DFT results

LaYAgCu in P4mm / PBEsol / mean atomic volume 23.0 A^3/atom
VCoSi in F-43m, +1.6% biaxial strain in the (001) plane / PET-OMat-S (machine-learned potential) / mean atomic volume 13.5 A^3/atom; vs measured: unstrained VCoSi (Pnma): volume 12.23 Å³/atom (293 K, diffraction)